{"compound": "MgBr2", "space_group": "P-3m1", "experimental value": "band gap = 8.2 eV", "method": "PBE0", "calculated band gap Eg [eV]": 6.48}
{"compound": "wurtzite magnesium telluride", "space_group": "P63mc", "experimental value": "formation enthalpy = -208 kJ/mol (powder, tabulated experimental enthalpy)", "method": "rev-vdW-DF2", "ΔEf [eV per atom]": -0.88}
{"compound": "YSi2 (yttrium disilicide)", "space_group": "P6/mmm", "experimental value": "a = 3.85, c = 4.14 Å (AlB2 type)", "method": "B3LYP", "unit-cell edge length a [Å]": 4.115, "lattice constant c [Å]": 4.055}
{"compound": "Ba4Ru3O10", "space_group": "Cmce", "method": "revPBE", "remark": "in its own antiferromagnetic order", "total magnetic moment per atom [Bohr magnetons per atom]": 0.00}
{"compound": "ScF3", "space_group": "Pm-3m", "method": "DFT-LDA", "orientation-averaged shear modulus G [GPa]": 45.2, "tensile modulus (isotropic) [GPa]": 119, "Poisson's ratio (polycrystalline average)": 0.314, "elastic stiffness constant C11 [GPa]": 281, "elastic stiffness constant C12 [GPa]": 19.5, "elastic stiffness constant C13 [GPa]": 19.5}
{"compound": "K4Si23", "space_group": "Pm-3n", "method": "r²SCAN+D4", "ΔEf [eV per atom]": -0.03}
{"compound": "L12 Pd3Fe", "experimental value": "ordered moment = 0.34 μB (Cu3Au type, for Pd)", "method": "GGA-PBEsol", "Pd spin moment [μ_B]": 0.36}
{"compound": "tetragonal spinel manganese(II,III) oxide", "experimental value": "volume = 11.21 Å³/atom (diffraction)", "method": "optB86b-vdW", "cell volume per atom [Å³ per atom]": 11.0}
{"compound": "NaI", "space_group": "Fm-3m", "experimental value": "zone-centre TO phonon = 117 cm⁻¹ (infrared reflectivity oscillator fit)", "method": "rVV10", "zone-center TO phonon frequency [1/cm]": 119}
{"compound": "NiPS3", "space_group": "C2/m", "method": "vdW-DF3-opt2", "cell volume per atom [Å³ per atom]": 17.9}
{"compound": "CuBaSeF", "space_group": "P4/nmm", "experimental value": "a = 4.239, c = 9.122 Å", "method": "B3LYP", "unit-cell edge length a [Å]": 4.310, "lattice constant c [Å]": 9.378}
{"compound": "PdGd", "space_group": "Cmcm", "experimental value": "formation enthalpy = -165.2 kJ/mol (powder, direct synthesis calorimetry)", "method": "r²SCAN0", "ΔEf [eV per atom]": -0.92}
{"compound": "tetragonal lead titanate", "space_group": "P4mm", "experimental value": "volume = 12.68 Å³/atom (298 K, diffraction)", "method": "GGA-PBEsol", "cell volume per atom [Å³ per atom]": 12.7}
{"compound": "FeBaF4", "space_group": "Cmc21", "experimental value": "ordered moment = 4.1 μB (for Fe, 4.2 K)", "method": "revPBE", "Fe spin moment [μ_B]": 3.31}
{"compound": "rock-salt NaF", "space_group": "Fm-3m", "experimental value": "bulk modulus = 46.5 GPa (NaCl structure, 298 K, adiabatic)", "method": "r²SCAN0", "compression modulus [GPa]": 57}
{"compound": "LiZnP", "space_group": "F-43m", "method": "r²SCAN+rVV10", "calculated minimum direct energy gap [eV]": 2.19}
{"compound": "titanium tin carbide MAX phase", "method": "OFR2", "cell volume per atom [Å³ per atom]": 14.7}
{"compound": "TiCu3LiS4", "space_group": "P-43m", "method": "HSE06+D3", "cell volume per atom [Å³ per atom]": 17.4}
{"compound": "PbF2", "space_group": "Fm-3m", "experimental value": "shear modulus = 22.97 GPa (fluorite, single crystal, 300 K, Hill average of single-crystal constants, ultrasonic pulse), Young's modulus = 60.6 GPa (β), Poisson's ratio = 0.333 (fluorite, 300 K, Hill average of single-crystal elastic constants, ultrasonic pulse), C11 = 91 GPa (cubic), C12 = 47.2 GPa (cubic, single crystal, 300 K)", "method": "rVV10", "orientation-averaged shear modulus G [GPa]": 22.5, "tensile modulus (isotropic) [GPa]": 61.3, "Poisson's ratio (polycrystalline average)": 0.362, "elastic stiffness constant C11 [GPa]": 107, "elastic stiffness constant C12 [GPa]": 57.2, "elastic stiffness constant C13 [GPa]": 57.2}
{"compound": "Cu3Bi6S10I", "space_group": "Pnma", "method": "HSE06, corrected for spin-orbit coupling", "calculated minimum direct energy gap [eV]": 1.08}
{"compound": "tetragonal lanthanum oxychloride", "space_group": "P4/nmm", "experimental value": "volume = 19.47 Å³/atom (293 K, diffraction)", "method": "PBE+D3", "cell volume per atom [Å³ per atom]": 19.3}
{"compound": "cesium tin(IV) iodide double perovskite", "method": "GGA-PBEsol", "remark": "without LO-TO splitting", "highest Γ-point phonon frequency [1/cm]": 158}
{"compound": "filled skutterudite CeFe4P12", "space_group": "Im-3", "method": "revPBE+D3", "ΔEf [eV per atom]": -0.85}
{"compound": "perovskite KMgF3", "space_group": "Pm-3m", "experimental value": "static permittivity = 5.98", "method": "PBE0", "static dielectric constant κ": 6.7}
{"compound": "cubic calcium zirconate", "space_group": "Pm-3m", "experimental value": "CaZrO3 (Pnma): formation enthalpy = -1766.9 kJ/mol, or -3.6625 eV/atom (298 K)", "method": "PBE+D3", "ΔEf [eV per atom]": -3.19}
{"compound": "demicheleite-(I) (BiSI)", "space_group": "Pnma", "experimental value": "a = 8.513, b = 4.176, c = 10.262 Å (powder X-ray diffraction, on the paper's own axes)", "method": "HSE", "unit-cell edge length a [Å]": 8.846, "b [Å]": 4.177, "lattice constant c [Å]": 10.755}
{"compound": "alpha-Sm", "space_group": "R-3m", "experimental value": "Debye temperature = 147 K (calorimetric)", "method": "PBE0", "remark": "perhaps far from converged in the k-mesh", "TD [K]": 190}
{"compound": "L21 SnMnRh2", "experimental value": "volume = 15.20 Å³/atom (diffraction)", "method": "vdW-DF3-opt2", "cell volume per atom [Å³ per atom]": 15.1}
{"compound": "In2Li2SiS6", "space_group": "Cc", "experimental value": "volume = 21.87 Å³/atom (296 K, diffraction)", "method": "LAK", "cell volume per atom [Å³ per atom]": 22.9}
{"compound": "InP (indium phosphide)", "experimental value": "highest zone-centre phonon = 302 cm⁻¹ (zinc blende, confocal micro-Raman)", "method": "HSE06+D3", "remark": "without LO-TO splitting", "highest Γ-point phonon frequency [1/cm]": 315}
{"compound": "monoclinic germanium phosphide", "system": "structure relaxed with r2SCAN+rVV10", "experimental value": "band gap = 0.9 eV", "method": "B3LYP", "remark": "it relaxed far from the starting structure", "calculated band gap Eg [eV]": 1.56}
{"compound": "monoclinic bismuth manganite", "space_group": "C2/c", "experimental value": "saturation moment per atom = 0.72 μB (monoclinic distorted perovskite, ceramic, 5 K, magnetometry)", "method": "SCAN", "total magnetic moment per atom [Bohr magnetons per atom]": 0.80}